First-principles data

Task: estimate the DFT-r2SCAN result for Fe2GaGe (Fm-3m, no. 225).
Answer: calculated band gap 0.00 eV

Q: What does DFT-HSE06 give for In4AlN5 (Imm2, no. 44)?
A: The calculated band gap is 1.04 eV.

Q: What does DFT-HSE06 give for Ag2NaLiZn2Se4 (C222, no. 21)?
A: The calculated band gap is 1.82 eV.

Q: What does r²SCANh give for MgZn2O3 (P3m1, no. 156) (under biaxial strain of +1% in the (0001) plane)?
A: The calculated band gap is 2.63 eV.
In the lab, MgZn2O3 (alloy, P63mc) shows a band gap of 3.99 eV (film, optical transmission).

Q: What does r²SCAN0 give for Rb2Ag2SeTe (P-6m2, no. 187)?
A: The calculated band gap is 1.66 eV.

Task: estimate the r²SCANh result for GdSiO (C2/m, no. 12) (uniaxial strain ∥ [11-20]: -2%).
Answer: calculated band gap 1.17 eV

Q: What does DFT-PBEsol give for AlInGaBAs4 (Pm)?
A: The calculated band gap is 0.23 eV.

Task: estimate the DD-r²SCANH result for chalcopyrite GaAlN2 (under biaxial strain of -0.75% in the (001) plane).
Answer: calculated band gap 4.93 eV

Q: What does evGW0@PBEsol give for Ba2CuAgCd2S5 (Cm, no. 8)?
A: The calculated band gap is 1.79 eV.

Task: estimate the DFT-HSE06 result for Ga7NAs6 (R3, no. 146).
Answer: calculated band gap 1.13 eV

Q: What does DFT-HSE06 give for wurtzite cadmium sulfide?
A: The calculated band gap is 2.28 eV.
Measurements on it find a band gap of 2.4 eV (bulk).

Q: What does r²SCAN+SOC give for Sc2CuAl3 (Cm)?
A: The calculated band gap is 0.00 eV.